formula; symmetry; case; method; remark; result; experiment
TaTiPd₄Zn₂; Cmmm; -; LDA; doubtful: it includes the strain energy of another functional's geometry; energy of mixing from TiPd2Zn and TaPd2Zn in the I4/mmm structure -0.837 meV/atom; -
LiAgIn₂; Fm3̄m; -; GAM; -; lowest optical phonon at the zone centre (negative if imaginary) 112.2 cm⁻¹; -
AuZn₅; P6̄2m; at p = 2.5 GPa; HSE; -; lowest optical phonon at the zone centre (negative if imaginary) 91.54 cm⁻¹; -
Mg₂Pb₃S₅; R3̄m; ε = +2% along [11̄00], all other strain components zero; r²SCAN; without LO-TO splitting; highest zone-center phonon 318 cm-1; -
BeHgZn2S4; R3m; -; GGA-PBEsol; -; electron effective mass 0.16 m_e; -
NaKTe; F-43m; -; r²SCAN; -; "density 2.671 g/cm³; mean distance to the nearest neighbour 3.371 Å; lattice constant a 7.784 Å; mean distance from the K site to its 4 nearest neighbours 3.371 Å"; -
CsAu; P-6m2; -; HSE; -; calculated band gap 2.6 eV; CsAu (Pm-3m): optical gap = 2.6 eV (optical absorption)
Na2CdPbS2Se2; Fmm2; -; r²SCAN; -; formation energy -0.8 eV/atom; -
Ti₃GeN₂; P6₃/mmc; -; r2SCAN+SOC; -; volume 12 Å³/atom; -
Al5As2P3; R3m; +0.75% biaxial strain in the (0001) plane; r²SCAN; -; "lattice constant a 3.959 Å; lattice constant c 47.96 Å; density 2.890 g/cm³; mean distance to the nearest neighbour 2.397 Å; shortest distance from Al to its first shell of neighbours 2.374 Å; longest distance from Al to its first shell of neighbours 2.456 Å"; -
BeHgCdSe₃; Imm2; -; GGA-PBEsol; -; "transverse speed of sound in a polycrystal 1.785 km/s; elastic Debye temperature 206.7 K"; -
Mg₃CdTe₄; P4̄3m; -; BLYP; -; volume 37 Å³/atom; -
Rh₃NiGa₂; P3̄m1; -; rVV10; doubtful: it includes the strain energy of another functional's geometry; formation energy -0.4 eV/atom; -
CaMg₂Ga₂N₄; Cm; -; r²SCAN; -; "density 4.199 g/cm³; mean distance to the nearest neighbour 2.034 Å; lattice constant a 11.35 Å; lattice constant b 3.291 Å; lattice constant c 8.157 Å; β of the conventional cell 132.5 °"; -
ScRuGa; P6̄2m; -; GGA-PBEsol; -; lowest optical phonon at the zone centre (negative if imaginary) 98.77 cm⁻¹; -
In₄N₂PSb; Cm; -; r2SCAN+SOC; -; density of states within about 0.2 eV of the Fermi level 0.153 states/eV per atom; -
BaLuTe₂; P4/mmm; -; GGA-PBEsol; -; lowest optical phonon at the zone centre (negative if imaginary) 39.71 cm⁻¹; -
Zr₃ScCd₄; I4mm; -; HISS+SOC; -; calculated band gap 0.0 eV; -
Ti₂Nb; I4/mmm; -; r²SCAN; -; "density 6.009 g/cm³; mean distance to the nearest neighbour 2.816 Å; lattice constant a 3.434 Å; lattice constant c 8.841 Å; mean distance from the Ti site to its 8 nearest neighbours 2.849 Å"; -
Li2SnF6; P-31m; -; AM05; -; calculated smallest direct gap 5.468 eV; -
ZrOsIrAl; F-43m; -; WC; -; volume 15 Å³/atom; -
Zn₂CdHgS₃Se; Amm2; +2.25% equibiaxial strain in (100), other strain components zero; PET-OMat-S (machine-learned potential); without LO-TO splitting; highest zone-center phonon 264 cm-1; -
CsRbMg₂As₂; P4mm; -; PET-MAD-S 1.6 (machine-learned potential); -; "elastic constant C44 12.55 GPa; Poisson's ratio (Hill average) 0.200; longitudinal speed of sound in a polycrystal 3.404 km/s; transverse speed of sound in a polycrystal 2.085 km/s; elastic Debye temperature 220.8 K"; -
NiPtAs₄; P2₁/c; -; SevenNet-l3i5 (machine-learned potential); -; "transverse speed of sound in a polycrystal 2.225 km/s; elastic Debye temperature 287.1 K"; -